DFT results

When an additional indium atom in an amorphous SiOCN matrix containing 11% hydrogen (charge +3, Fermi level at mid-gap, mean over cells' lowest sites) is calculated with PBEsol on r²SCAN geometries (remark: not checked against measurements; the glass is a bond-switching model; the glass settled further in some cells), the solution energy relative to bulk In is 6.90 eV and the formation energy with μ_In set to the energy of an isolated In atom is 4.17 eV.
When an O vacancy in a stack of amorphous Al2O3 between W(110) electrodes with 6.2 more O per nm² (3.6 Å from the electrode's outer plane at interface 2, in the amorphous Al2O3, at a site bonded to 3 Al, 8.8×10¹³ per cm²) is calculated with HSE06 (remark: one site in one model; only metastable here; only its sign was checked against measurements), the ΔSBH for electrons (positive = increase in effective work function) is -0.13 eV.
We ran HSE06 on interstitial vanadium in diamond cubic elemental silicon (Fd-3m) (charge +1, spin 2, about D2d symmetry, nucleus: Si with 4 Si at 2.35 to 2.36 Å, 4.52 Å from the atom with the most spin, mean of 8 alike) (remark: the ground state is unsure; the isotropic part lacks core polarization) and found that its smallest-magnitude principal value of the ²⁹Si hyperfine tensor is -3.23 MHz, its intermediate-magnitude principal value of the ²⁹Si hyperfine tensor is -3.38 MHz and its ²⁹Si HF tensor principal value A_ii (largest in magnitude) is -3.71 MHz.
We ran r2SCAN on vacancy-assisted copper migration in TiN (titanium(III) nitride) (Fm-3m) (on N's site, paired with a vacancy of N, rich limits set by the pure elements or spontaneous vacancies, ignoring other compounds) (remark: this method missed its lab check; diffusion in real samples may be far faster) and found that its Ti-rich activation energy for diffusion via equilibrium vacancies is 2.87 eV and its N-rich activation energy for diffusion via equilibrium vacancies is 5.08 eV.
We ran optB88-vdW//rev-vdW-DF2 on the surface reaction SiF3N(CH3)2* → SiF2N(CH3)2* + F* on the Ni-terminated δ-Ni2Si(100) surface (axes b < a < c) (remark: the same calculation in rev-vdW-DF2 missed its lab check) and found that its activation energy from the adsorbed reactant is 1.03 eV and its apparent activation barrier, referenced to the gas-phase reactant is -0.15 eV.
When Hg on Ga's site in InGaZnO4 (P2/m) (with its cations ordered, in its lowest form at each charge) is calculated with HSE06 (remark: the supercell may bias an open shell's anisotropy; not checked against measurements), the defect level E(+1/0) − E_v, hydrostatic strain with ΔV/V₀ = -1.5% is 0.413 eV, the defect level E(+1/0) − E_v, hydrostatic strain with ΔV/V₀ = +1.5% is 0.413 eV, the (+1/0) charge transition level above the VBM at -2% biaxial strain in the (001) plane is 0.453 eV, the (+1/0) charge transition level above the VBM at +2% biaxial strain in the (001) plane is 0.371 eV, the (+1/0) charge transition level above the VBM at -1% strain under uniaxial stress along [100] is 0.402 eV and the (+1/0) charge transition level above the VBM at +1% strain under uniaxial stress along [100] is 0.425 eV.
We ran r2SCAN on the recoil ejection of Cl from the surface of Cl-Ge(111) with one Ge-Cl bond on each topmost Ge atom (kick along the outward normal to the Cl atom, which has 1 Cl-Ge bond to the surface and is outermost, 1.25 nm² cell at 0 K) (remark: Bader's method divides the host's own bonds unreliably) and found that its mean partial charge from Bader analysis on the germanium attached to it before momentum transfer is 0.49 e.
We ran r²SCAN+rVV10 on a 6-atom Sn cluster on bare β-Mo2N(001) (lowest form found, unreacted with the surface) (remark: this method missed its lab check; the slab's magnetism may be an artefact) and found that its E_b/n relative to isolated adatoms (positive = attractive) is -0.23 eV, its adatom detachment energy (one atom, final state an isolated adatom) is -0.71 eV, its cluster binding energy per atom with respect to atoms in vacuum (> 0 if bound) is 4.28 eV, its splitting energy into 4-atom + 2-atom adsorbed clusters is -0.15 eV and its splitting energy into 3-atom + 3-atom adsorbed clusters is -0.34 eV.
We ran PBEsol (partly with r²SCAN force constants) + T-matrix and Boltzmann transport on the La_{Si} defect in 4H-carborundum (4H polytype, quasi-cubic (k) Si site, charge -1, no free-carrier scattering, 1e20 defects/cm³) (remark: the same calculation in r2SCAN missed its lab check on dopants that give free carriers; the defect's scattering is probably a little low; from a small supercell, whose images affect the defect strongly) and found that its 300 K lattice thermal conductivity k_⊥c is 125 W/m-K and its c-axis lattice thermal conductivity κ_L at 300 K is 112 W/m-K.
We ran TASK on r²SCAN geometries on tin-doped 3C-SiC (F-43m) with [Sn_C] = 7.6×10²⁰ cm⁻³ (1.56% of that sublattice) (periodic array of neutral dopants, at the undoped r2SCAN lattice, no spin-orbit coupling) (remark: not checked against measurements) and found that its energy of the lowest VBM-derived level in the doped crystal relative to the undoped VBM is -0.138 eV, its weight of the lowest split VBM level in the spectral function is 83 %, its doping-induced shift of the second-lowest sublevel of the split valence band edge is 1.108 eV and its VBM spectral weight (second split component from the bottom) is 14 %.
We ran HSE06 on r²SCAN geometries on an O atom (neighbours Zn at 1.97 Å (which has 5 O), Zn at 1.98 Å (3 O), In at 2.06 Å (5 O), Zn at 2.43 Å (4 O); 2.81 Å from the defect) at interstitial H (charge -1; as H on metal; nearest metals Zn at 1.6 Å, Zn at 1.7 Å, In at 2.7 Å, In at 3.4 Å and Ga at 3.6 Å) in amorphous mixed oxide of indium, gallium and zinc in the atomic proportions 5:1:6 (remark: such values missed their lab check; a learned potential made the glass; usually not the lowest form at this charge; includes a lasting rearrangement of the glass) and found that its ¹⁷O quadrupolar coupling constant C_Q is 4.49 MHz and its quadrupolar asymmetry parameter η_Q is 0.72.
We ran HISS on the Au_{i} defect in alpha-aluminium oxide (net spin 1 μB at charge 0 and 0 μB at charge -1) (remark: one charge is never the lowest (negative U); this method missed its lab check) and found that its transition level ε(0/−) measured from the VBM is 6.16 eV and its transition level ε(0/−) measured down from the CBM is 3.29 eV.
When a single gas-phase pair of neutral Co and Cd atoms (lowest electronic state found, head-on collision, by centre-of-mass energy) is calculated with scalar-relativistic MP2 (remark: not checked against measurements), the classical turning point at 1 eV is 2.052 angstrom, the classical turning point at 3 eV is 1.871 angstrom, the classical turning point at 10 eV is 1.624 angstrom, the classical turning point at 100 eV is 1.087 angstrom and the classical turning point at 300 eV is 0.837 angstrom.
We ran ωB97M-V//PBE0-D3(BJ) on the gas-phase reaction Mn(EtCp)2 + H2O → Mn(EtCp)(OH) + EtCpH (remark: not checked against measurements; the functionals disagree widely; a ground state's spin is unsure) and found that its 298 K reaction enthalpy is 45.2 kJ/mol, its G(products) − G(reactants) at 298 K and 1 bar is 15 kJ/mol, its G(products) − G(reactants) at 500 K and 1 bar is -4 kJ/mol and its G(products) − G(reactants) at 700 K and 1 bar is -22 kJ/mol.
When Au on Hf's site in monoclinic HfO2 (P21/c) (net spin 1 μB at charge -4 and 0 μB at charge -5) is calculated with r²SCAN + one-dimensional multiphonon theory with HSE06 coupling (remark: it has rearranged away from the named sites; one charge is never the lowest (negative U); an unsure charge correction; other routes probably dominate; the repulsion is overstated; such values missed their lab check badly, and real capture can be far faster), the σ_n(T = 300 K) for direct multiphonon capture of an electron at a defect of charge -4 is 9.6e-23 cm².
We ran CCSD(T)//ωB97X-D3(BJ) on the gas-phase ion-pair formation e⁻ + Zn(SiMe3) → Zn⁺ + SiMe3⁻ + e⁻ (remark: not checked against measurements) and found that its thermodynamic threshold energy at 0 K is 9.10 eV.
We ran r²SCAN with a full core hole on an O atom (neighbours Ga at 1.85 Å (which has 4 O), Zn at 1.90 Å (4 O), Ga at 1.90 Å (4 O)) in amorphous In-Ga-Zn oxide (In:Ga:Zn = 1:3:6) (defect-free, quenched sample 4, 1 eV broadening, energy scale calibrated to ZnO's measured peak) (remark: not checked against measurements; a learned potential made the glass) and found that its O K-edge absorption cross section at the 1st of 2 peaks is 1.00 Mb and its O K-edge XAS peak cross-section (peak 2 of 2) is 1.11 Mb.
When gaseous As(vinyl)3 is calculated with PBE0-D3(BJ), the distance from the central As to the ligand C atom is 1.943 angstrom, the IAO partial charge of the central As atom is 0.57 e and the atoms-in-molecules (AIM) charge of the central As atom is 0.98 e.
When a single gas-phase pair of neutral F and Hg atoms (lowest electronic state found, relative to the separate atoms) is calculated with scalar-relativistic Hartree-Fock (remark: not checked against measurements), the two-body interaction energy at 1.2 Å separation is 32.13 eV, the two-body interaction energy at 1.3 Å separation is 19.15 eV, the two-body interaction energy at 1.4 Å separation is 11.01 eV, the two-body interaction energy at 1.5 Å separation is 5.985 eV, the two-body interaction energy at 1.6 Å separation is 2.961 eV and the two-body interaction energy at 1.8 Å separation is 0.243 eV.
When O interstitial in amorphous In-Zn-O (In:Zn = 1:3) (mean over sites) is calculated with HSE06 (relaxed in HSE06) (remark: a learned potential made the glass; not checked against measurements, and a related check on crystals missed; the RPA puts such levels lower in energy), the transition level ε(0/2−) measured down from the CBM is 0.57 eV.
We ran r2SCAN on the C_{O}-C_{O} complex in alpha-quartz silicon(IV) oxide (charge -1, C1 symmetry, atom: one of the defect's two C, with 1 C and 2 Si as neighbours) and found that its highest single-atom vibrational wavenumber with all other atoms frozen is 959 1/cm, its Einstein wavenumber along the intermediate principal axis (all other atoms fixed) is 845 1/cm and its ν̃_E (softest axis, all other atoms fixed) is 417 1/cm.
We ran r2SCAN on an In atom (bonded to 5 O; to 6 O without the defect; 2.47 Å from the defect) at an O vacancy holding two H (charge +2; as one H on metal and a hydroxyl; the missing O was bonded to 3 In; nearest metals In at 2.1 Å, In at 2.5 Å, Zn at 2.8 Å, In at 2.9 Å and Zn at 3.4 Å) in amorphous mixed oxide of indium, gallium and zinc in the atomic proportions 4:2:3 (remark: such values missed their lab check, which had only other elements; a learned potential made the glass) and found that its nuclear quadrupole interaction constant C_Q(¹¹⁵In) is 272 MHz and its quadrupolar asymmetry parameter η_Q is 0.57.
When a C atom (bonded to H, N and 2 C; one of 2 alike) of intact adsorbed SiH3(NiPr2) on Ru(0001) surface with a 1/4 ML p(2×2) oxygen adlayer in hcp hollow sites (coverage 0.99 per nm²) is calculated with RPBE ΔSCF on r²SCAN+rVV10 geometries (remark: its lab check passed, but had no case like this; at best metastable, as a reacted form is lower; the hole is probably overscreened in this small cell), the C 1s binding energy (referenced to the Fermi level, calibrated to one measured line) is 285.77 eV.
In experiments on Ta5B6 (Cmmm), a = 3.139, b = 22.602, c = 3.289 Å (diffraction, on the paper's own axes). When Ta5B6 (Cmmm) (axes a < c < b) is calculated with r2SCAN, the unit-cell parameter a is 3.143 angstrom, the unit cell dimension b is 22.651 angstrom and the cell parameter along the c axis is 3.286 angstrom.